BaAl2O4 (P6322), +1.5% uniaxial strain along [0001] / r2SCAN / volume per atom 15.0 Å³ per atom [experimental value: unstrained BaAl2O4 (P6322): volume = 14.82 Å³/atom (diffraction)]
La3TeS2 (P-3m1) / r2SCAN+SOC / volume per atom 28.2 Å³ per atom
TaLi2NaSSe3 (Cm) / r2SCAN / volume per atom 34.1 Å³ per atom
ordered HgSe0.5S0.5 (C2/m) / HSE06 / volume per atom 26.0 Å³ per atom
palladium monogermanide (P2_13), under 15 GPa pressure / vdW-DF3-opt2 / volume per atom 14.5 Å³ per atom [experimental value: PdGe (Pnma) at ambient pressure: volume = 15.75 Å³/atom (diffraction)]
Hf2ZrS2Te3Se (Cm) / rVV10 / volume per atom 27.8 Å³ per atom
CdI2-type silicon disulfide / HSE06+D3 / volume per atom 18.3 Å³ per atom [experimental value: SiS2 (I-42d): volume = 21.34 Å³/atom (diffraction)]
zirconium titanium nitride ZrTi2N3 (P4/nmm) / HSE06 / volume per atom 10.3 Å³ per atom
LaAgHgGa2 intermetallic (F222) / r2SCAN / volume per atom 21.7 Å³ per atom
tin zirconium fluoride SnZrF6 (Fm-3m) / PBEsol / volume per atom 21.3 Å³ per atom [experimental value: SnZrF6 (P2/c): volume = 13.83 Å³/atom (295 K, diffraction)]
iron hafnium silicide Fe4HfSi3 (P4/mmm) / SevenNet-0 (machine-learned potential) / volume per atom 11.7 Å³ per atom
VPtAl intermetallic (F-43m) / PBEsol / volume per atom 16.5 Å³ per atom
WC-type molybdenum phosphide / PET-OMAD-S (machine-learned potential) / volume per atom 14.1 Å³ per atom [experimental value: volume = 14.35 Å³/atom (diffraction)]
Nb3Mo3N4 (P4mm) / HSE06 / volume per atom 11.4 Å³ per atom
potassium tantalum arsenide KTaAs2 (I-42d), (001)-plane biaxial strain: +0.8% / HSE06 / volume per atom 34.2 Å³ per atom
TaHfAsP (P6_3mc) / MS2 / volume per atom 17.5 Å³ per atom